crystal  space group  system  functional  remark  result  lab value
monoclinic Ag₇Te₃S  Cm, #8  -  r2SCAN+rVV10  -  volume 23.4 Å³ per atom  -
orthorhombic MgMnTiO₄  Imma, #74  -  r²SCAN  -  density 4.06 g/cm³; energy above competing phases 70 meV/atom; cohesive energy 5.80 eV/atom  -
orthorhombic Mn₆FeCo₅  Immm, #71  (100)-oriented surface  r²SCAN  -  work function 4.50 eV  -
tetragonal ZrTe₄  P4/mcc, #124  -  Boltzmann equation in r2SCAN  without scattering by electrons; metallic, and in good metals electrons carry most of the heat; the lattice part leaves out scattering by electrons, so may be too high  electronic thermal conductivity by Wiedemann Franz at 300 K (r2SCAN) 8.10 W/(m K); ratio of the lattice thermal conductivity in r2SCAN at 300 K in the best direction to that in the worst 1.62; lattice thermal conductivity in r2SCAN at 300 K in the worst direction 3.28 W/(m K); mean lattice thermal conductivity at 300 K by the Boltzmann equation in r2SCAN 3.96 W/(m K)  -
orthorhombic Y₂FeSbO₇  Imma, #74  -  r²SCAN  -  shear modulus 101 GPa; Young's modulus 256 GPa  -
wurtzite-stannite Cu2CdGeS4  Pmn21  -  r²SCAN  -  lattice thermal conductivity in its best direction at 300 K by the Boltzmann equation in r2SCAN 4.91 W/(m K)  -
Cs3MnBr5  I4/mcm  -  HSE06  -  theoretical least direct gap 5.03 eV; theoretical band gap with spin-orbit coupling 4.92 eV  -
tetragonal MgTa₂O₆  P4₂/mnm, #136  -  HSE06  -  theoretical band gap 4.46 eV  optical gap = 4.28 eV (at an unstated temperature, from the absorption edge in transmission, on a single crystal)
orthorhombic YZrNi₂  Amm2, #38  spin-orbit: if heavy  phonons alone in r2SCAN, at 300 K  -  phonon-limited resistivity at 300 K in r2SCAN, with any correction for spin-orbit coupling 38.20 μΩ cm; mean free path of electrons at 300 K in r2SCAN, with any correction for spin-orbit coupling 3.6 nm  -
cubic Dy₃Cu₃Sb₄  I4̄3d, #220  -  r²SCAN  -  shear modulus 56 GPa; Young's modulus 138 GPa  -
orthorhombic YGe₃  Cmcm, #63  -  r²SCAN  -  shear modulus 58 GPa; Young's modulus 140 GPa  -
rhombohedral K₂Sn(BO₃)₂  R3̄m, #166  (0001)-oriented surface  r²SCAN  -  ionization energy 3.76 eV  -